Calculated properties

GW (G0W0 from PBE) run on GeS2Sn [Pmn21] finished: theoretical direct gap E_g,dir = 1.488 eV
GW (G0W0 from PBE) run on Al2AsP [P3m1], +1.5% (10-10) biaxial strain finished: theoretical direct gap E_g,dir = 2.452 eV
DFT-r2SCAN run on GeSi11 [Cm], -1.6% biaxial strain in the (001) plane finished: theoretical direct gap E_g,dir = 0.922 eV
MS2 run on β-quartz O2Si, at 4 gigapascals finished: theoretical direct gap E_g,dir = 6.325 eV; vs measured: O2Si (P42/mnm) at ambient pressure: optical gap = 8.75 eV (single crystal, 290 K, optical absorption threshold)
PBE+D3 run on rhombohedral InSe, +2% axial strain along [11-20] at fixed cross-section (remark: doubtful: the gap is so narrow that the bands may be crossed or inverted) finished: theoretical direct gap E_g,dir = 0.087 eV; vs measured: unstrained InSe (rhombohedral, R3m): smallest direct gap = 1.35 eV
vdW-DF-cx run on GeN8Si5 [Pm], -3.6% (001) biaxial strain finished: theoretical direct gap E_g,dir = 4.187 eV
HSEsol run on cubic perovskite F3MgRb [Pm-3m] finished: theoretical direct gap E_g,dir = 9.548 eV
DFT-r2SCAN run on delafossite AgTaN2 [R-3m], -1% biaxial strain in the (0001) plane finished: theoretical direct gap E_g,dir = 1.422 eV
PBE0 run on HfS8Ti3 [P-4m2] finished: theoretical direct gap E_g,dir = 1.549 eV
HSE06@PBE run on rhombohedral KNbO3 [R3m], +1.6% biaxial strain in the (0001) plane, other dimensions held finished: theoretical direct gap E_g,dir = 5.412 eV
DFT-HSE06 run on HfO3Sr [R3m] finished: theoretical direct gap E_g,dir = 5.744 eV; vs measured: HfO3Sr (Pnma): band gap = 6.1 eV (film, spectroscopic ellipsometry)
HSE06@PBE run on Cd3ZnSe2Te2 [Cm] finished: theoretical direct gap E_g,dir = 1.182 eV
HSE06@PBE run on AlN3Y2 [P-3m1], at 10 gigapascals finished: theoretical direct gap E_g,dir = 2.450 eV
DFT-PBEsol run on Al2GaIn2P5 [Cm], +1.5% (100) biaxial strain finished: theoretical direct gap E_g,dir = 1.472 eV
GW (G0W0 from LDA) run on GeSnTe2 [Cm] (remark: doubtful: the step to a band edge, which was taken from another method's bands, may not hold here) finished: theoretical direct gap E_g,dir = 0.346 eV
HSEsol run on Br4Cl2LaSc [Pm], -1.5% [001] uniaxial strain (remark: doubtful: the cell may not be fully relaxed) finished: theoretical direct gap E_g,dir = 3.577 eV
HSE06@PBE run on Cd8S7Se [P3m1] finished: theoretical direct gap E_g,dir = 1.630 eV
HSEsol run on VCoSi [F-43m], +1% biaxial strain in the (001) plane finished: theoretical direct gap E_g,dir = 1.833 eV
PBEsol0 run on tetragonal PbTiO3 [P4mm], +3% uniaxial strain along [110] finished: theoretical direct gap E_g,dir = 4.540 eV
PBEsol0 run on CdCu2GeTe4 [I-4] finished: theoretical direct gap E_g,dir = 0.953 eV
DFT-HSE06 run on Cu3NaOS [R3m] finished: theoretical direct gap E_g,dir = 3.283 eV
DFT-PBE run on anatase-type O2Zr finished: theoretical direct gap E_g,dir = 4.175 eV; vs measured: O2Zr (monoclinic, P21/c): smallest direct gap = 5.3 eV (electron energy loss spectroscopy)
HSE06@PBE run on Mg4O6SnZn [P2/m], at 2 gigapascals finished: theoretical direct gap E_g,dir = 1.860 eV
DFT-PBEsol run on SeTeW, free-standing 2D crystal, +0.5% uniaxial strain along the shortest lattice vector finished: theoretical direct gap E_g,dir = 1.421 eV
DFT-HSE06 run on Ba2O6SnTi [P4/mmm] finished: theoretical direct gap E_g,dir = 3.509 eV
GW (G0W0 from PBE) run on HfO4Ti [Cmmm] finished: theoretical direct gap E_g,dir = 3.889 eV
DFT (LDA) run on GeSe, free-standing 2D crystal, in-plane strain: +2%, biaxial finished: theoretical direct gap E_g,dir = 0.990 eV
DFT-HSE06 run on GaInSe2, free-standing 2D crystal, in-plane strain: -1.5%, biaxial finished: theoretical direct gap E_g,dir = 2.589 eV
rev-vdW-DF2 run on Sn2SiS4 [P21/c] finished: theoretical direct gap E_g,dir = 1.897 eV; vs measured: band gap = 2.0 eV (monoclinic)
PBE0@PBE run on rhombohedral AlBiO3, +1% (0001) biaxial strain finished: theoretical direct gap E_g,dir = 5.019 eV
GW (G0W0 from LDA) run on ClRb [Pm-3m], +1% (110) biaxial strain finished: theoretical direct gap E_g,dir = 7.765 eV; vs measured: unstrained ClRb (Fm-3m): band gap = 8.3 eV
GLLB-SC run on In2ClI [Amm2], +3.6% biaxial strain in the (001) plane finished: theoretical direct gap E_g,dir = 2.363 eV